When K2ScSbTe2S2 in No. 10 is calculated with r²SCAN (remark: doubtful: the cell and its end members may not have kept one structure), the energy of mixing from K2ScSbTe4 and K2ScSbS4 in the P2/m structure is 96.82 meV/atom.
When beryllium oxide (BeO) in No. 216 (at 8 GPa) is calculated with PBEsol, the volume is 7 Å³ per atom. Experimentally, BeO (P63mc) at ambient pressure has a volume of 6.90 Å³/atom (diffraction).
When SrSnHgO2Cl2 in No. 8 is calculated with PBEsol, the lowest optical phonon at the zone centre (negative if imaginary) is 61.01 cm⁻¹, the mean electronic relative permittivity is 4.702 and the long-wavelength refractive index (mean over directions) is 2.168.
When LuZrRu2 intermetallic in No. 225 is calculated with LDA, the theoretical band gap is 0.0 eV.
When BaMoAsO6 in No. 149 is calculated with PBEsol+DMFT, the theoretical band gap is 0.3 eV.
When BaPdO3 in P63mc (+2.4% uniaxial strain along [11-20]) is calculated with r²SCAN, the volume is 15 Å³ per atom.
When NbRuCu4 in F-43m is calculated with MS-B86bl, the density of states within about 0.2 eV of the Fermi level is 0.571 states/eV per atom.
We ran PBEsol on rubidium indium sulfide (RbInS2) in No. 119 and found that its electron effective mass is 0.22 electron masses.
We ran PBEsol on sodium zirconium sulfide (NaZrS2) in No. 166 and found that its resistivity times mean free path, ρλ (in the basal plane) is 12.46 10⁻¹⁶ Ω m² and its resistivity times mean free path, ρλ (along c) is 149.7 10⁻¹⁶ Ω m².
We ran HSE12 on W3Zn2CdIn6 intermetallic in No. 69 (on the lattice of W3Zn2CdAl6) and found that its theoretical band gap is 0.0 eV.
We ran PET-MAD-S 1.6 (machine-learned potential) on Na2PbGeTe3Se in Cm and found that its volume is 30 Å³ per atom.
We ran WC on magnesium cadmium arsenide (MgCd2As2) in No. 164 and found that its shear modulus (Hill average) is 22.44 GPa, its Young's modulus (Hill average) is 60.06 GPa, its elastic constant C11 is 98.25 GPa, its elastic constant C12 is 57.97 GPa, its elastic constant C13 is 36.71 GPa and its elastic constant C33 is 100.5 GPa.
When Mg3Te2S in No. 9 (-0.75% biaxial strain in the (001) plane) is calculated with HSE06, the theoretical band gap is 3.2 eV.
When zinc aluminum selenide (Zn3Al2Se6) in No. 146 is calculated with r2SCAN+D4 (remark: doubtful: it includes the strain energy of another functional's geometry), the formation energy is -0.9 eV per atom.
When In3Ga2N4As in No. 160 is calculated with PET-OMAD-S (machine-learned potential), the lowest optical phonon at the zone centre (negative if imaginary) is 42.14 cm⁻¹.
We ran B1WC on Li4Te3S in P1 and found that its theoretical band gap is 1.4 eV.
When V2Mn intermetallic in No. 139 (-1% biaxial strain in the (110) plane) is calculated with PBEsol, the volume is 12 Å³ per atom.
We ran r²SCAN on chalcopyrite AgAlS2 in I-42d (remark: without LO-TO splitting) and found that its highest zone-center phonon is 443 cm⁻¹.
We ran TM on rhenium cobalt boride (ReCoB2) in No. 38 and found that its formation energy is -0.3 eV per atom.
We ran optB86b-vdW on Ca2Pb intermetallic in No. 225 and found that its lowest optical phonon at the zone centre (negative if imaginary) is 127.8 cm⁻¹.
We ran WC on SrAg2PbS4 in I-42m (remark: without LO-TO splitting) and found that its highest zone-center phonon is 320 cm⁻¹.
We ran HSE06 on Dy2CuAu intermetallic in No. 225 and found that its theoretical band gap is 0.0 eV.
When cesium magnesium lead sulfide (Cs2MgPbS4) in No. 121 is calculated with PBEsol, the electron effective mass is 0.48 electron masses.
When LuGeS in No. 129 is calculated with SG4, the volume is 19 Å³ per atom.
We ran HSE06 on TlAlPAs in P-4m2 and found that its theoretical band gap is 0.9 eV.
When NbRh2Pd intermetallic in No. 123 is calculated with PET-OMAD-S (machine-learned potential), the lowest optical phonon at the zone centre (negative if imaginary) is 126.7 cm⁻¹.
When LaNi2Mg intermetallic in No. 166 (on the lattice of LaNi2In) is calculated with r²SCAN, the resistivity from phonons at 300 K (in the basal plane) is 25.59 μΩ cm, the resistivity from phonons at 300 K (along c) is 71.16 μΩ cm, the electron-phonon coupling constant λ is 0.388 and the electrons' mean free path at 300 K is 4.954 nm.
We ran r²SCAN on Li2ZnSiS2Se2 in No. 5 and found that its lowest optical phonon at the zone centre (negative if imaginary) is 88.91 cm⁻¹.
We ran PET-MAD-S 1.6+D3(BJ) (machine-learned potential) on Rb2PbZnF6 in Fm-3m (at 7.5 GPa) and found that its volume is 16 Å³ per atom.
We ran HSEsol on LaNiCu2 intermetallic in No. 160 and found that its lowest optical phonon at the zone centre (negative if imaginary) is 61.37 cm⁻¹.
When Al3B2As5 in No. 160 (-2.4% biaxial strain in the (10-10) plane) is calculated with r2SCANh, the theoretical band gap is 1.1 eV.
We ran BEEF-vdW on CaTl2SiSe4 in I-42m and found that its volume is 30 Å³ per atom.